First-principles data

Formula; Space group; Case; Method; Remark; Result; measured
GaIn3GeTe5; C2, No. 5; P_Te (site 5 of 5), 1/15 substitution; DFT-PBEsol; -; substitutional energy 0.55 eV; -
Bi2Te3; R-3m; sheet, 2 layers; DFT-HSE06; -; calculated band gap Eg 0.88 eV; Bi2Te3 (rhombohedral tetradymite, R-3m): band gap = 0.14 eV (film, 10 layers, 300 K, ARPES)
NiPtTi2Si2; Pmn21, No. 31; -; r2SCAN+rVV10; doubtful: it includes the strain energy of another functional's geometry; ΔEf -0.98 eV/atom; -
PbSe; Cmcm, No. 63; -; rev-vdW-DF2; -; "lattice parameter along the a axis 4.280 angstrom; b 12.00 angstrom; c 4.472 angstrom"; -
Cd3Mg3S5Se; P3m1, No. 156; neutral V_S (site 3 of 5), 36-atom simulation cell, with respect to the elemental phases; MACE-MPA-0+D3(BJ) (machine-learned potential); -; ΔEf 3.30 eV; -
CaGa2; P63/mmc; (10-10) surface, 3.8 Å film; DFT-r2SCAN; -; calculated band gap Eg 0.00 eV; -
Ni4As3Se5; R3, No. 146; -; DFT-PBEsol; -; "lattice parameter along the a axis 8.192 angstrom; c 10.06 angstrom"; -
ordered Ga0.8Al0.2Sb; Cm, No. 8; -; DFT-PBEsol; -; "lattice parameter along the a axis 7.499 angstrom; b 4.333 angstrom; c 17.83 angstrom"; -